Simulation summary

Crystal, Space group, Theory, Calculated band gap [eV], measured
CsKCl2F2, I4mm, DFT-HSE06, 4.5, -
Hg2GeF6, P-1, DFT-r2SCAN, 3.1, -
CaZn, Pm-3m, DFT-r2SCAN, 0.0, -
Li2MgPb3, P4/mmm, DFT-PBEsol, 0.0, -
AgAsSe2, R-3m, DFT-HSE06, 0.4, "AgAsSe2 (rocksalt (B1), Fm-3m): band gap = 0.9 eV"
LiW2N4H3, Pm, DFT-HSE06, 1.9, -
Ag3IrNb2S6, R-3m, DFT-HSE06, 0.6, -
Bi2CdHfO6, Pc, DFT-HSE06, 4.1, -
CuBeGaTe3, C222_1, DFT-HSE06, 1.7, -
CsScO2, R-3m, DFT-r2SCAN, 2.7, -
LaOS, Cmce, DFT-HSE06, 2.5, "band gap = 2.56 eV (powder, diffuse reflectance)"
Ti3O3N2, Cmcm, DFT-HSE06, 2.7, -
VOs, Pm-3m, DFT-r2SCAN, 0.0, -
K3NbO(HF2)F5, C2/c, DFT-r2SCAN, 4.9, -
AgWSbO6, Ima2, DFT-HSE06, 3.6, -
CuSbSe2, Cmc21, DFT-HSE06, 0.8, CuSbSe2 (phase not stated): band gap = 1.1 eV (approximate)